First-principles data

formula & space group & case & method & remark & result & experiment \\
\hline
KTlInF7 & Amm2 & - & r2SCAN & - & atomic volume 15.8 Å3/atom & - \\
B20 RuSi & - & +0.75% biaxial strain in the (111) plane & HISS & - & calculated lowest direct band-gap energy E_dir 1.091 eV & unstrained RuSi (P213): band gap 0.31 eV (activated resistivity) \\
Mn2FePtNi8 & Cm & - & PBEsol & - & lowest zone-center optical phonon frequency (negative if imaginary) 108.3 cm⁻¹ & - \\
Ge4S2SeTe & R3m & R3m order with 40% unlike pairs & PET-MAD-S 1.6 (machine-learned potential) & - & energy difference ΔE with respect to the R3m arrangement having 20% dissimilar-atom pairs 1.894 meV per atom & - \\
Sr3In2Ge4 & C2/m & - & PBEsol & - & atomic volume 25.8 Å3/atom & - \\
ordered Ba0.25Sr0.25Ca0.5S2 & P422 & - & r2SCAN & - & atomic volume 23.4 Å3/atom & - \\
ordered MoS0.5Se0.5Te & P3m1 & - & r2SCAN+D3(BJ) & - & atomic volume 22.1 Å3/atom & - \\
YGa4 & P21/m & - & PET-OMat-S (machine-learned potential) & - & atomic volume 20.2 Å3/atom & - \\
ordered CaMgSi0.5Ge0.5 & Pmc2_1 & - & B3LYP & doubtful & E_onset (α = 10 μm⁻¹) 2.193 eV; reflectance at 589 nm 43.58 %; index of refraction at 589 nm 4.869; extinction coefficient κ (λ = 589 nm) 0.273; index of refraction at 193 nm 1.146; extinction coefficient κ (λ = 193 nm) 2.139 & - \\
ZrRuCo4 & F-43m & +2% biaxial strain in the (001) plane & PBEsol & - & magnetic moment per atom 1.07 μB per atom & - \\
CuAgTlAlS4 & I-4 & - & HSE06 & - & me* 0.19 mₑ & - \\
Ca2NiAu3Ga4 & P-4m2 & +3.6% biaxial strain in the (100) plane & HISS & - & average of the two in-plane principal stresses (tension taken as positive) 2.795 GPa & - \\
Sr6FeCoC8 & P-1 & - & PBEsol & - & enthalpy of formation 0.03 eV atom⁻¹ & - \\
PtPdNi2 & R-3m & spins ferromagnetic & r2SCAN & - & magnetic moment per atom 0.47 μB per atom & - \\
RhCo2Ni8 & C2/m & - & WC & - & near-Fermi-level density of states (DOS, window half-width ≈ 0.4 eV) 1.333 states/eV per atom; spin polarization around the Fermi energy -51.51 %; largest on-site spin moment 1.761 μ_B & - \\
MgSc2SnO6 & P-6m2 & - & TASK & - & calculated lowest direct band-gap energy E_dir 2.372 eV & - \\